Calculated properties

HSE06 predicts that a bromine-for-iodine substitution in Sr2OI2 (Ibam, No. 72) (1-in-12 replacement) has a calculated widest DOS gap near the Fermi level E_F of 4.445 eV and a calculated E_LUMO − E_HOMO of 4.445 eV.
r2SCAN predicts that a molybdenum-for-magnesium substitution in MgC2 (P42/mnm, No. 136) (1-in-16 replacement) has a calculated widest DOS gap near the Fermi level E_F of 0.926 eV and a calculated E_LUMO − E_HOMO of 0.797 eV.
DD-r2SCANH predicts that neutral interstitial tellurium in Cd2K2STe2 (C2/m, No. 12) (cell size N_atoms = 28) has a calculated widest DOS gap near the Fermi level E_F of 2.468 eV and a calculated E_LUMO − E_HOMO of 2.468 eV.
revM11 gives a nitrogen-for-oxygen substitution (4-fold site) in CrRbS2O8 (P-3, No. 147) (1-in-24 replacement) (remark: doubtful) a calculated widest DOS gap near the Fermi level E_F of 8.715 eV, a calculated E_LUMO − E_HOMO of 8.715 eV, a total magnetization of the cell of 8 Bohr magnetons and a highest spin moment of any atom of 2.904 Bohr magnetons.
DD-RSH-CAM gives Au substituting for Cd in CdSnO3 (Pnma) (1 in 8) a calculated widest DOS gap near the Fermi level E_F of 2.760 eV, a calculated E_LUMO − E_HOMO of 2.760 eV, a total magnetization of the cell of 1 Bohr magnetons and a highest spin moment of any atom of 0.581 Bohr magnetons. Experiment gives undoped CdSnO3 (Pnma) a band gap of 3.0 eV (powder).
r2SCAN0 predicts that SnSrTeO6 (P312, No. 149) has a calculated widest DOS gap near the Fermi level E_F of 6.008 eV and a calculated E_LUMO − E_HOMO of 6.008 eV.
HSE06 gives neutral mercury on the cadmium site (next to 2 S and 2 Te) in Hg2Cd2STe3 (Pmm2, No. 25) (cell size N_atoms = 32) a calculated widest DOS gap near the Fermi level E_F of 0.601 eV and a calculated E_LUMO − E_HOMO of 0.601 eV.
HSE06 gives P substituting for Se in Al2GeSe (I-42d) (1 in 10) a calculated widest DOS gap near the Fermi level E_F of 1.738 eV and a calculated E_LUMO − E_HOMO of 0.000 eV.
DD-RSH-CAM gives a neutral vacancy on the sodium sublattice in Ga2Na2GeSe6 (Fdd2, No. 43) (cell size N_atoms = 44) (remark: doubtful) a calculated widest DOS gap near the Fermi level E_F of 1.805 eV.
HSE06 gives a silver-for-gold substitution in cubic antiperovskite AuRb3O (1-in-7 replacement) a calculated widest DOS gap near the Fermi level E_F of 1.021 eV and a calculated E_LUMO − E_HOMO of 1.021 eV.
HSE06 predicts that a neutral vacancy on the mercury sublattice in NiHg2TeO6 (R-3, No. 148) (cell size N_atoms = 40) (remark: not the ground state) has a calculated widest DOS gap near the Fermi level E_F of 1.278 eV, a calculated E_LUMO − E_HOMO of 0.103 eV, a total magnetization of the cell of 10 Bohr magnetons and a highest spin moment of any atom of 1.847 Bohr magnetons.
DD-r2SCANH predicts that a neutral Si vacancy (site 2 of 2) in LuSi2NbO8 (I-4) (48-atom cell) (remark: doubtful) has a calculated widest DOS gap near the Fermi level E_F of 3.538 eV.
HSE06 gives neutral germanium on the titanium site (site 1 of 3) in Ti3GeO8 (P2, No. 3) (cell size N_atoms = 24) a calculated widest DOS gap near the Fermi level E_F of 3.928 eV and a calculated E_LUMO − E_HOMO of 3.928 eV.
HSE06 predicts that a neutral S vacancy (2-fold site) in TlHfS2F (P21/m) (30-atom cell) has a calculated widest DOS gap near the Fermi level E_F of 2.278 eV and a calculated E_LUMO − E_HOMO of 0.440 eV.
HSE06 gives a bismuth-for-tellurium substitution in Li8N2Te (I41md, No. 109) (1-in-4 replacement) a calculated widest DOS gap near the Fermi level E_F of 2.704 eV, a calculated E_LUMO − E_HOMO of 0.000 eV and a highest spin moment of any atom of 0.210 Bohr magnetons.
r2SCAN+rVV10 predicts that a tellurium-for-bromine substitution in HfCs2BrI5 (I4mm, No. 107) (1-in-4 replacement) has a calculated widest DOS gap near the Fermi level E_F of 1.798 eV and a calculated E_LUMO − E_HOMO of 0.000 eV.